Computed values

NaBaAgHfS4 [I-4] | PET-OMat-S (machine-learned potential) | heat of formation: -1.34 eV atom⁻¹
Y2Mo2O7 pyrochlore | r2SCAN | a-axis length: 10.28 Å | crystallographic density Dx: 5.899 g/cm3 | average distance from each atom to its closest neighbor: 2.079 Å | shortest O nearest-neighbour distance: 2.025 Å | longest center-to-vertex distance in the O coordination polyhedron: 2.225 Å [measured: a = 10.23 Å (cubic pyrochlore, powder, diffraction refinement)]
L12 Pd3Sn [Pm-3m], -2% biaxial strain in the (001) plane | HSE06 | strain energy: 7.091 meV per atom | mean in-plane stress (negative in compression): -4.934 GPa
zirconium molybdate (ZrMo2O8) [C2/m] | TASK | mh* (harmonic average over directions): 2.472 mₑ